Calculated properties

crystal & space group & case & theory & remark & result & experiment \\
\hline
tetragonal CuPt2Mg3 & P4/mmm & - & HSE & - & lowest ω_opt(Γ) (< 0 if imaginary) 74.33 1/cm & - \\
trigonal ZrY2N3 & P-3m1 & at 12 GPa & HSE & - & mean density of states in a window of roughly ±0.2 eV centred on EF 0.154 states/eV per atom & - \\
CaAl2O4 & P21/m & -1.2% uniaxial strain along [100] & GGA-PBEsol & without LO-TO splitting & highest-frequency Γ mode without LO–TO splitting 729 1/cm & - \\
MgCdPd3Si & R3m & -0.8% uniaxial strain along [1-100] & r2SCAN+rVV10 & - & calculated bandgap energy 0.00 eV & - \\
trigonal Pb2Ag2ScCa & P-3m1 & - & PET-OMat-S (machine-learned potential) & - & bulk modulus B0 46 GPa & - \\
normal spinel magnesium orthostannate & - & - & sX-LDA & - & calculated smallest direct gap 3.524 eV & - \\
W3Rh & Pm-3m & - & HISS & - & mean density of states in a window of roughly ±0.2 eV centred on EF 0.754 states/eV per atom; mean Fermi speed 6.567 10⁵ m/s & - \\
tetragonal Cu2Pt3Mo & P4/mmm & - & EAM (force field) & - & average volume per atom 13.8 Å³/atom & - \\
tetragonal AlW & P4/mmm & - & SevenNet-0 (machine-learned potential) & - & average volume per atom 15.5 Å³/atom & - \\
Ta2ZrVN4 & P4mm & - & vdW-DF3-opt2 & not the ground state; doubtful: it includes the strain energy of another functional's geometry & E_f -1.30 eV atom⁻¹ & - \\
alpha-NSe & - & at 1 GPa & rVV10 & - & average volume per atom 17.7 Å³/atom & - \\
cubic SnGaAu & F-43m & - & r²SCAN & - & average volume per atom 22.1 Å³/atom & - \\
Hf4O2AsTe & P-6m2 & - & SevenNet-l3i5 (machine-learned potential) & doubtful: it relaxed to a cell whose proportions differ from the given one's by over 8% & E_f -1.47 eV atom⁻¹ & - \\
orthorhombic SnRuMg & Pmmm & - & r²SCAN & - & E_f -0.15 eV atom⁻¹ & - \\
tetragonal In2Ba3O6 & I4/mmm & -1% biaxial strain in the (110) plane & GGA-PBEsol & - & strain energy 2.098 meV atom⁻¹; average in-plane stress (tensile positive) -1.998 GPa & - \\
tetragonal GaYGe2 & P4/mmm & - & GGA-PBEsol & without LO-TO splitting & highest-frequency Γ mode without LO–TO splitting 210 1/cm & - \\
cubic RuMo & Pm-3m & - & PBEsol+SOC & - & maximum absolute site-resolved orbital moment m_orb 0.006 Bohr magnetons & - \\
hexagonal Pd5Fe & P-62m & - & r²SCAN & - & lowest ω_opt(Γ) (< 0 if imaginary) 99.52 1/cm & - \\
cubic Cu4AuHf & F-43m & - & GGA-PBEsol & without LO-TO splitting & highest-frequency Γ mode without LO–TO splitting 346 1/cm & - \\
monoclinic ordered Zr0.5Ti0.5Te3 & Pm & - & HSE06+D3(BJ) & - & calculated bandgap energy 0.00 eV & - \\
paramontroseite vanadium dioxide & - & - & r2SCAN+rVV10 & - & average volume per atom 10.3 Å³/atom & volume 11.21 Å³/atom (diffraction) \\
trigonal Zn3Ti2Hf & P-3m1 & - & GGA-PBEsol & - & E_f -0.20 eV atom⁻¹ & - \\
tetragonal ordered CdS0.25Se0.5Te0.25 & P-4m2 & - & r²SCAN & - & E_f -0.71 eV atom⁻¹ & - \\
hexagonal graphite (carbon) & - & -1% uniaxial strain along [1-100] & GFN1-xTB (tight binding) & - & strain energy 2.897 meV atom⁻¹; uniaxial normal stress (compression negative) -10.91 GPa & - \\
rhombohedral ordered Mg0.4Zn0.6S0.8Te0.2 & R3m & - & r²SCAN & - & length of lattice vector a 3.974 Å; c-axis length 49.54 Å; ρ_calc 3.679 g/cm³; mean nearest-neighbour distance 2.395 Å & - \\
C15 Co2Yb & - & +2% biaxial strain in the (001) plane & PBEsol+SOC & 4f moments left out & mean density of states in a window of roughly ±0.2 eV centred on EF 1.362 states/eV per atom; largest atomic spin magnetic moment 1.367 Bohr magnetons; maximum absolute site-resolved orbital moment m_orb 0.107 Bohr magnetons & - \\
trigonal Cd2MgS2Te & P3m1 & - & GW (G0W0 from PBE) & - & calculated bandgap energy 0.79 eV & - \\
trigonal PdPtTe3S & P3m1 & - & r2SCAN+D3(BJ) & - & mean density of states in a window of roughly ±0.2 eV centred on EF 0.456 states/eV per atom; Hill shear modulus 30.71 GPa; Young's modulus E in the Hill approximation 79.09 GPa; C11 146.9 GPa; C12 55.30 GPa; C13 38.11 GPa & - \\
Pd3Sn & Pmmn & on the lattice of Cu3Sn & GGA-PBEsol & - & mean density of states in a window of roughly ±0.2 eV centred on EF 0.324 states/eV per atom & - \\
beta-copper(I) tetraiodomercurate(II) & - & -3% uniaxial strain along [001] & HSE & - & calculated smallest direct gap 1.951 eV; strain energy 1.466 meV atom⁻¹; uniaxial normal stress (compression negative) -0.440 GPa & Cu2HgI4 (I-42m): band gap 1.96 eV (film, optical measurement) \\
LaYO3 & P21/m & - & r²SCAN & - & lowest ω_opt(Γ) (< 0 if imaginary) 92.47 1/cm & - \\
tetragonal ZnAu2InBa & I-4m2 & - & GGA-PBEsol & - & C33 88.91 GPa; C44 25.03 GPa; unscreened plasma energy averaged over polarisation directions 5.173 eV; bare in-plane plasma frequency ωp,ab 5.616 eV; c-axis unscreened plasma energy 4.148 eV; product of resistivity and electron mean free path, averaged over directions 13.55 10⁻¹⁶ Ω m² & - \\